Computed values

Formula, Symmetry, Case, Method, Remark, Ionization energy [eV], experimental value
chalcopyrite CuGaSe2, I-42d, "(110) surface, 4.0 Å film", DFT-LDA, -, 5.87, -
Cr2BrCl5, -, isolated sheet, GGA-PBE, doubtful, 6.40, -
MgZnO2, P3m1, "(11-20) surface plane, slab thickness = 6.6 Å", GGA-PBE, -, 5.77, -
BaAg2SnSe4, I222, "(001) surface plane, slab thickness = 4.3 Å", GGA-PBEsol, -, 5.62, -
GaAlAsSb, P3m1, "(11-20) surface plane, slab thickness = 4.2 Å", GGA-PBE, -, 5.39, -
rutile titania, -, "(100) surface plane, slab thickness = 4.6 Å", GGA-PBE, -, 7.96, TiO2 (P42/mnm): ionisation energy = 8.2 eV ((110) face)
SiCO4, -, "(010) film, about 8 Å thick (on the ordered crystal's own axes)", HSE, -, 9.92, -
GeSiN2O, P21, "(100) surface, 4.8 Å film", PBE0@PBE, -, 8.23, -
BP, -, sheet, DFT-LDA, -, 5.44, -
MgZn2Te3, Imm2, "(100) surface, 6.5 Å film", WC, -, 5.39, -
MgPb3I8, P2/m, "isolated sheet, 1 monolayer", revPBE+D3(BJ), -, 5.97, -
SnGe3I8, R-3m, "isolated sheet, thickness of 2 layers", PBE0@PBE, -, 6.49, -
Sr2CaF6, P-3m1, "(11-20) surface plane, slab thickness = 7.9 Å", DFT-LDA, -, 6.93, -
Sc3InAlN5, Imm2, "(010) surface plane, slab thickness = 9.0 Å", HSE, -, 4.55, -
SnGeHf2O6, -, isolated sheet, LAK, doubtful, 6.24, -
NaCl-type barium telluride, -, "(110) surface plane, slab thickness = 5.0 Å", HSE, -, 4.97, "BaTe (cubic, Fm-3m): ionisation energy = 4.8 eV (298 K, photoelectric threshold)"
InGaS2, R3m, "isolated sheet, thickness of 2 layers", GGA-PBEsol, doubtful, 5.63, -
CsLuS2, P6_3/mmc, "(11-20) surface plane, slab thickness = 3.9 Å", GGA-PBEsol, -, 5.11, -
GaAlNAs, R3m, "(11-20) surface plane, slab thickness = 3.6 Å", GGA-PBEsol, -, 5.66, -
SbVC2, R3m, "isolated sheet, thickness of 2 layers", HSE, "doubtful: the step to a band edge, which was taken from another method's bands, may not hold here", 6.09, -
caesium oxide (Cs2O), Pnnm, "(001) surface plane, slab thickness = 4.2 Å", PBEsol+D3, -, 0.85, -
Mg3ZnO4, C2/m, "(010) surface, 7.6 Å film", HSE06+D3(BJ), -, 5.65, -
Ba3Sc2O6, I4/mmm, "(101) surface plane, slab thickness = 8.1 Å", r2SCAN+rVV10, -, 4.41, -
Hg2ZnSeTe2, Imm2, "(100) surface plane, slab thickness = 6.6 Å", GGA-PBEsol, -, 5.04, -